First-principles data

We ran r²SCAN on a neutral cesium vacancy (4-fold site) in anticotunnite Cs2Se (periodic cell with 24 atoms) and found that its average outward displacement of the defect's nearest neighbors is 0.147 angstrom and its maximum host-atom displacement Δr_max is 0.427 angstrom.

We ran rigid-ion Morse (force field) on a (100) slab of TiSiO4 [No. 31] (4.2 Å thin film) and found that its specific surface energy is 2.35 J/m².

We ran PBE on a substitutional cadmium impurity at the gallium site in BaCuGaP2 [No. 119] (sublattice concentration 1/5) and found that its substitution energy is 0.37 eV.

We ran WC on a (110) slab of rock-salt SrTe [No. 225] (11.9 Å thin film) and found that its specific surface energy is 0.71 J/m².

We ran r²SCAN on a (11-20) slab of Cd2PI [No. 156] (8.7 Å thin film) and found that its calculated minimum direct band gap is 1.680 eV.

We ran PBEsol+D3(BJ) on a sheet of Sb2Se2Te [R-3m] (2 layers) and found that its electron affinity is 4.78 eV.

When a neutral tungsten vacancy (next to 4 Nb and 4 W) in NbW4 [No. 139] (periodic cell with 25 atoms) is calculated with SCAN, the density of states N(E) averaged over approximately EF ± 0.4 eV is 0.508 states/eV per atom.

When ordered Ga0.5Al0.5N [No. 156] is calculated with PET-OMAD-S+D3(BJ) (machine-learned potential), the heat of formation is -1.11 eV/atom.

When Ti5NiBPb2 [No. 38] is calculated with LDA (remark: doubtful), the heat of formation is -0.27 eV/atom.

When a (001)-oriented slab of TiO2 (approx. thickness 14 Å, S instead of the outermost O) is calculated with HSE06, the calculated energy gap is 3.14 eV.

We ran PBE on a neutral zinc antisite on the beryllium site in BeZn3S4 [No. 160] (relative to the pure elements, supercell of 32 atoms) (remark: doubtful: it includes the strain energy of another functional's geometry) and found that its E_form is 0.31 eV.

When a (11-20) slab of ordered Sn0.25Ge0.75 [No. 160] (slab thickness 4.2 Å, H-passivated) is calculated with PBE+D3, the valence band maximum below the vacuum level is 4.99 eV.

When a neutral chromium antisite on the arsenic site in LaCrAsS [No. 129] (periodic cell with 32 atoms) is calculated with PBEsol, the density of states N(E) averaged over approximately EF ± 0.4 eV is 0.377 states/eV per atom, the cell spin magnetic moment is 0.000 μ_B and the largest single-site spin moment (m_max) is 2.839 μ_B.

We ran r²SCAN on a (010) slab of ordered CdS0.5Se0.25Te0.25 [No. 8] (4.3 Å thin film) and found that its average nearest-neighbor distance is 2.523 angstrom, its height difference between the highest and lowest nuclei in the film is 3.604 angstrom and its closest atom–atom distance is 2.469 angstrom.

When a neutral gallium vacancy (site 4 of 4) in Ga2AlAs3 [No. 1] (relative to the pure elements, supercell of 24 atoms) is calculated with PBEsol (remark: doubtful), the E_form is 3.29 eV.

We ran HSE06 on the (100) surface of PbSi2C3 [Imm2] (8.2 Å film) (remark: doubtful: the step to a band edge, which was taken from another method's bands, may not hold here) and found that its valence band maximum below the vacuum level is 5.38 eV.

When SnPb2HgSeTe3 [No. 6] is calculated with LDA, the heat of formation is -0.33 eV/atom.

When a (11-20) slab of B2NP [No. 160] (7.2 Å thin film) is calculated with PBEsol, the average nearest-neighbor distance is 1.630 angstrom, the height difference between the highest and lowest nuclei in the film is 6.609 angstrom and the closest atom–atom distance is 1.475 angstrom.

When the (100) surface of PbCaH4 [Pmn21] (9.0 Å film) is calculated with PBE, the valence band maximum below the vacuum level is 3.15 eV.

When a two-dimensional crystal of Janus PtSSe (1 monolayer) is calculated with PBE (remark: doubtful), the valence band maximum below the vacuum level is 6.13 eV.

When α-SnO is calculated with PBE+D3(BJ), the heat of formation is -1.34 eV/atom. Experiment gives it a formation enthalpy of -285.8 kJ/mol (298 K, Barin thermochemical tables).

When a (10-10) slab of TiMoN2 [No. 164] (9.9 Å thin film) is calculated with PBEsol, the E_vac − EF is 4.27 eV.

We ran PBE on the (010) surface of Ga4AlAs5 [Cm] (6.1 Å film) and found that its average nearest-neighbor distance is 2.482 angstrom, its height difference between the highest and lowest nuclei in the film is 4.559 angstrom and its closest atom–atom distance is 2.458 angstrom.

When MgAu2Al [No. 194] is calculated with MACE-MPA-0 (machine-learned potential), the volume is 18.2 Å³/atom.

When a neutral Si-on-Co antisite (next to 7 Si and 1 V) in VCoNiSi3 [R3m] (36-atom cell) is calculated with LDA, the density of states N(E) averaged over approximately EF ± 0.4 eV is 0.526 states/eV per atom.

We ran PBE0@PBE on a (010) slab of ordered GeS0.2Se0.2Te0.6 [No. 8] (6.2 Å thin film) and found that its calculated energy gap is 1.74 eV.

We ran AM05 on o-HfO2 [No. 29] (remark: doubtful: it includes the strain energy of another functional's geometry) and found that its heat of formation is -3.57 eV/atom. Measurements on HfO2 (monoclinic, P21/c) find a formation enthalpy of -1144.7 kJ/mol, or -3.9547 eV/atom (298 K).

We ran optB86b-vdW on a sheet of Sn3GeSe8 [P-3m1] (1 layer) and found that its calculated energy gap is 0.40 eV.

When Hf substituting for In (site 1 of 2) in ZnIn2Se4 [I-4] (under -1% of biaxial strain in the (001) plane, 10% Hf) is calculated with PBE, the a is 5.751 angstrom, the c lattice constant is 12.01 angstrom, the average bond length at the dopant site (4 nearest neighbors) is 2.549 angstrom and the atomic volume change ΔΩ/Ω0 is 1.113 %.

When a (101) slab of Zr2Ga [No. 140] (4.2 Å thin film) is calculated with r²SCAN, the density of states N(E) averaged over approximately EF ± 0.2 eV is 1.247 states/eV per atom.

When a (11-20) slab of In4NAs3 [No. 160] (10.2 Å thin film) is calculated with LDA, the average nearest-neighbor distance is 2.410 angstrom, the height difference between the highest and lowest nuclei in the film is 9.157 angstrom and the closest atom–atom distance is 2.055 angstrom.

When a (110) slab of ordered Sc0.6In0.2Al0.2N [No. 107] (8.9 Å thin film) is calculated with MS2 (remark: doubtful: it includes the strain energy of another functional's geometry), the specific surface energy is 1.07 J/m².